First-principles data

Q: What does HISS give for vanadium incorporated on the As sublattice (3-fold site) in monoclinic As2Se3 in C2/m (1 in 12) (remark: doubtful)?
A: The calculated widest gap near the Fermi level is 1.628 eV and the calculated gap between filled and empty levels is 1.628 eV.
In the lab, undoped As2Se3 (amorphous) shows an optical gap of 1.76 eV (Tauc plot).

Task: estimate the r2SCAN+D3(BJ) result for Te substituting for Br in Li5NBr2 in Immm (1 in 8).
Answer: calculated widest gap near the Fermi level 2.457 eV and calculated gap between filled and empty levels 0.042 eV

Task: estimate the HSE result for SiGe in P-4m2.
Answer: calculated widest gap near the Fermi level 0.928 eV and calculated gap between filled and empty levels 0.928 eV
In experiments on Si0.5Ge0.5 (alloy, amorphous), the optical gap is 1.45 eV (film, hydrogenated a-Si,Ge:H, about 50 at.% Ge, glow discharge, Tauc plot).

Task: estimate the DD-r2SCANH result for a neutral Ac-site vacancy in rhombohedral Ac2SH4 in R-3m (49-atom cell) (remark: doubtful).
Answer: calculated widest gap near the Fermi level 1.592 eV

Task: estimate the SCAN+rVV10 result for Al incorporated on the Sn sublattice in monoclinic SrSn2Se3 in C2/m (1 in 10).
Answer: calculated widest gap near the Fermi level 0.982 eV and calculated gap between filled and empty levels 0.000 eV

Task: estimate the HSE result for Ge substituting for In in ScInN2 in C2/c (1 in 8).
Answer: calculated widest gap near the Fermi level 1.256 eV and calculated gap between filled and empty levels 0.000 eV

Task: estimate the HSE result for Se incorporated on the Te sublattice in tetragonal Al2GeTe in I-42d (1 in 10).
Answer: calculated widest gap near the Fermi level 1.669 eV and calculated gap between filled and empty levels 1.669 eV

Q: What does DD-r2SCANH give for cubic Mg2Si?
A: The calculated widest gap near the Fermi level is 0.700 eV and the calculated gap between filled and empty levels is 0.700 eV.
Experimentally, it has a band gap of 0.77 eV (extrapolated to 0 K).

Q: What does DFT-LDA give for a neutral Ag-site vacancy in tetragonal LiSr2AgO4 in P4/mmm (32-atom cell)?
A: The calculated widest gap near the Fermi level is 0.666 eV and the calculated gap between filled and empty levels is 0.000 eV.

Task: estimate the r2SCAN+D3(BJ) result for a neutral Se-site vacancy (site 3 of 9) in trigonal Hf4ZrSSe9 in P3m1 (45-atom cell).
Answer: calculated widest gap near the Fermi level 0.532 eV and calculated gap between filled and empty levels 0.000 eV

Q: What does DD-RSH-CAM give for Mg incorporated on the Be sublattice in tetragonal BeP2 in P4_12_12 (1 in 16)?
A: The calculated widest gap near the Fermi level is 1.860 eV and the calculated gap between filled and empty levels is 1.860 eV.

Task: estimate the mBEEF result for Si incorporated on the W sublattice in monoclinic MgWO4 (1 in 4).
Answer: calculated widest gap near the Fermi level 2.433 eV and calculated gap between filled and empty levels 0.781 eV
Measurements on undoped MgWO4 (P2/c) find a band gap of 4.95 eV (77 K, excitation threshold of thermally stimulated luminescence).

Q: What does LAK give for Ga4AlAs2Sb3 in Cm?
A: The calculated widest gap near the Fermi level is 1.000 eV and the calculated gap between filled and empty levels is 1.000 eV.

Q: What does DD-r2SCANH give for Ga substituting for Sn in Pb2SnBr6 in R-3m (1 in 4) (remark: doubtful)?
A: The calculated widest gap near the Fermi level is 1.495 eV.

Q: What does HSE give for S substituting for Se (2-fold site) in Ga5P3Se3 in Pm (1 in 9)?
A: The calculated widest gap near the Fermi level is 1.816 eV and the calculated gap between filled and empty levels is 1.816 eV.

Task: estimate the HSE result for monoclinic Sn2Ge3SeTe4 in Cm.
Answer: calculated widest gap near the Fermi level 0.557 eV and calculated gap between filled and empty levels 0.557 eV